DFT results

Crystal  Space group  Theory  Atomic volume [Å^3/atom]  observed
RuGe  Pm3̄m  DFT-PBE  14.0  -
cuprite (copper(I) oxide)  -  DFT-PBEsol  12.5  volume 12.96 Å³/atom (diffraction)
Co₉Rh₂Ir  P6̄2m  PET-OMat-S (machine-learned potential)  11.9  -
Na2TaNbO6  R3  MACE-MPA-0 (machine-learned potential)  12.4  -
Si₃GeO₈  C2  rigid-ion Morse (force field)  14.5  -
double perovskite tricalcium tungstate  -  DFT-r2SCAN  13.0  volume 12.91 Å³/atom (diffraction)
Pt₂GeSi  Pmc2₁  DFT-PBE  16.2  -
Ga₃AlPAs₂Sb  Cm  PET-OMat-S (machine-learned potential)  24.5  -
Mo3CrN4  P-3m1  DFT-PBEsol  9.4  -
AlScB₂N₄  Pm  PET-MAD-S 1.6+D3(BJ) (machine-learned potential)  8.5  -
chalcopyrite silver thiogallate  I4̄2d  DFT-PBE  22.3  volume 21.15 Å³/atom (diffraction)
Th₂AsP  P4/mmm  DFT-PBEsol  22.5  -
Au3CuSn4  P-3m1  DFT-PBEsol  21.4  -
AlGa₃N₄  Cm  DFT-PBEsol  11.1  -
Al2InGa2P5  Imm2  DFT-PBE  21.9  -
ilmenite-type lithium tantalate  -  MACE-MPA-0 (machine-learned potential)  11.6  LiTaO3 (R3c): volume 10.57 Å³/atom (293 K, diffraction)
SiSn  R3̄m  PET-OMat-S (machine-learned potential)  27.6  -
cubic LaAlO3  Pm-3m  DFT-PBE  11.1  volume 11.11 Å³/atom (diffraction)
Sb2Te3  C2/m  PBE+D3(BJ)  32.1  Sb2Te3 (R-3m): volume 31.24 Å³/atom (diffraction)
Al₆TaTi  C2/m  DFT-PBEsol  15.6  -
BiLaBaCl₈  C2  PET-OMat-S (machine-learned potential)  27.3  -
In₄Si₃GeO₁₄  R3̄m  DFT-PBE  10.1  -
H2Zn4AsPO10  P1  MACE-MPA-0 (machine-learned potential)  11.9  -
NiTiY₂O₆  P2₁/c  SevenNet-0 (machine-learned potential)  11.5  -